DFT results

* Mo1 Nb1 (#65), [010], [001] shear strain component = +1.8%: MACE-MPA-0 (machine-learned potential) E_strain 2.306 meV per atom, shear component of the stress tensor 2.439 GPa
* HfSiO4 (Cmmm): DFT (PBE) (remark: without LO-TO splitting) highest-frequency Γ mode without LO–TO splitting 829 cm^-1; vs experiment: HfSiO4 (I41/amd): highest zone-centre phonon 1022 cm⁻¹ (powder, Raman spectroscopy)